Crystal & Symmetry & Method & V/N [Å3/atom] & expt. \\
\hline
Na$_{4}$H$_{3}$F & Pm$\bar{3}$m & PW91 & 14 & - \\
NaBiS$_{2}$ & Fdd2 & DFT (PBE) & 24 & - \\
Ti2SeS2Te & P3m1 & DFT (LDA) & 21 & - \\
Zn$_{4}$SnSiO$_{8}$ & F$\bar{4}$3m & MACE-MPA-0+D3(BJ) (machine-learned potential) & 11 & - \\
Ta$_{2}$TiC$_{3}$ & P$\bar{3}$m1 & PET-MAD-S 1.6 (machine-learned potential) & 11 & - \\
Pd$_{4}$Ni$_{2}$Sn$_{2}$Ge & Pm & DFT (PBEsol) & 15 & - \\
ZnSnO$_{3}$ & C2/m & rigid-ion Morse (force field) & 12 & - \\
antiperovskite Sr$_{3}$PbO & - & DFT (r2SCAN) & 28 & volume = 27.32 Å³/atom (diffraction) \\
W$_{2}$Mo$_{2}$Se$_{6}$TeS & P3m1 & PET-OMAD-S+D3(BJ) (machine-learned potential) & 19 & - \\
PtPdSi$_{2}$ & Pmn2$_{1}$ & PET-OMAD-S (machine-learned potential) & 15 & - \\
NaSr$_{2}$O$_{6}$Cl & Fm$\bar{3}$m & DFT (PBEsol) & 12 & - \\
ZnSiO$_{3}$ & R3c & SevenNet-l3i5 (machine-learned potential) & 9 & ZnSiO3 (C2/c): volume = 11.05 Å³/atom (diffraction) \\